HgInPSe (Pmn2_1, No. 31) was studied in DFT-r2SCAN, where its E_f equals -0.34 eV per atom.
Within DFT-r2SCAN, NbPt2Cu intermetallic (Pmmn, No. 59) is found to have a shear modulus of 87 GPa and an E-modulus of 233 GPa.
The (10-10) surface of LaMg3Ag2 intermetallic (P6/mmm, No. 191) was studied in DFT-r2SCAN (remark: on the LaMg side of (10−10), next to La and Mg), where its energy of dissociatively adsorbed H2 with adjacent fragments, using the r²SCAN functional equals -1.71 eV.
Ca3CePt4 intermetallic (Pm, No. 6) was studied in DFT-r2SCAN, where its E_f equals -1.05 eV per atom.
Cd2ZnS3 (Imm2) was studied in DFT-HSE06, where its computed smallest direct gap equals 2.37 eV and its computed Eg^SOC equals 2.36 eV.
Within r2SCAN+U+rVV10, zinc manganese chloride (ZnMnCl4) (Cmcm, No. 63) (remark: with most of the surface rearranged) is found to have a ⟨γ⟩_Wulff of 0.25 J/m², a dominant facet family's share of the equilibrium crystal shape (ECS) area of 48 %, a Wulff shape flatness of 1.404, an elongation ratio of the Wulff shape of 1.13, a degree of sphericity of the equilibrium crystal habit of 0.90 and an energy of formation for a particle 5 nanometres in size of -1.419 eV per atom.
Within derived from r2SCAN, and from the RPA on the lowest face (on RPBE's orbitals, with r2SCAN's relaxation), lithium strontium phosphide (LiSrP) (P6_3/mmc, No. 194) is found to have a RPA-based ideal brittle fracture toughness KG of 0.382 MPa √m.
Within DFT-r2SCAN, lanthanum nickel silicide (La3Ni3Si) (C2/m, No. 12) is found to have a net magnetic moment μ of 0.00 μB per atom.
An interstitial F atom in titanium trisulfide (TiS3) (P2_1/m, No. 11) was studied in r2SCAN+rVV10, against HSE06's band edges, where its donor ionisation energy (EC − ED) equals 0.50 eV, its acceptor ionization energy equals 0.59 eV and its distance of the deepest charge transition level from the closer band edge equals 0.50 eV.
SrFeTeO6 (C2, No. 5) was studied in r2SCAN+rVV10, where its maximum magnetic moment on an individual atom equals 3.11 μ_B, its spontaneous magnetization equals 0.00 T and its energy of the lowest non-ferromagnetic order relative to the ferromagnetic state equals -5 meV per magnetic atom.
Within DFT-HSE06, La2ZnTiO6 (P21/c) is found to have a computed band gap Eg of 4.75 eV. As measured, La2ZnTiO6 (P21/c) has a band gap of 3.9 eV (powder, diffuse reflectance).
The (010) surface of Ga2Te3 (Cc) was studied in band alignment in G0W0 (on r2SCAN's bands), where its G₀W₀ ionization energy (IE) of the lowest-energy facet equals 5.70 eV and its EA (G0W0, most stable surface) equals 4.11 eV.